Calculated properties

LiScO<sub>2</sub> (I4<sub>1</sub>/amd, No. 141); r2SCANh; calculated smallest direct gap: 5.51 eV; mass density: 3.46 g/cm3; signed distance to the hull of all other phases (positive above): -68 meV/atom
sarcopside-type Ni3(PO4)2 (P21/c); r2SCAN+U; calculated smallest direct gap: 4.05 eV; vs lab value: band gap 4.74 eV (powder, diffuse reflectance)
La<sub>2</sub>CrO<sub>6</sub> (C2/c, No. 15); r²SCAN; calculated smallest direct gap: 2.26 eV; vs lab value: band gap 2.39 eV (powder, diffuse reflectance absorption edge)
Cs<sub>2</sub>RbMn<sub>2</sub>F<sub>9</sub> (C2, No. 5); r2SCAN+U+rVV10; calculated smallest direct gap: 1.28 eV
Na<sub>2</sub>AuAs (Cmcm, No. 63); HSE06; calculated smallest direct gap: 0.82 eV
Rb<sub>2</sub>KNa<sub>3</sub>As<sub>2</sub> (Pn-3m, No. 224); HSE06; calculated smallest direct gap: 1.01 eV
AcGeO2N (P21); HSE06; calculated smallest direct gap: 4.23 eV
CsFeF<sub>4</sub> (P-62m, No. 189); r²SCAN; calculated smallest direct gap: 2.32 eV
Ba<sub>4</sub>TiGe<sub>3</sub>O<sub>12</sub> (P1, No. 1); HSE06; calculated smallest direct gap: 5.71 eV; mass density: 4.83 g/cm3; signed distance to the hull of all other phases (positive above): 36 meV/atom
PdBrCl (C2, No. 5); HSE06; calculated smallest direct gap: 2.42 eV
Li<sub>2</sub>CdGeSe<sub>4</sub> (Pmn2<sub>1</sub>, No. 31); HSE06; calculated smallest direct gap: 2.48 eV; vs lab value: Li2CdGeSe4 (Pna21): band gap 2.5 eV (powder, diffuse reflectance)
CaYH<sub>5</sub> (P4/mmm, No. 123); r2SCANh; calculated smallest direct gap: 2.12 eV; mass density: 3.11 g/cm3
PdTeBr (C2/m, No. 12); r2SCAN+rVV10; calculated smallest direct gap: 1.09 eV
Rb<sub>3</sub>AgI<sub>4</sub> (P-42<sub>1</sub>c, No. 114); HSE06; calculated smallest direct gap: 4.15 eV
LiOsMoO6 (P-421m); r²SCAN; calculated smallest direct gap: 0.46 eV
Mn<sub>4</sub>Mo<sub>3</sub>O<sub>13</sub> (R3, No. 146); r2SCAN+U; calculated smallest direct gap: 3.07 eV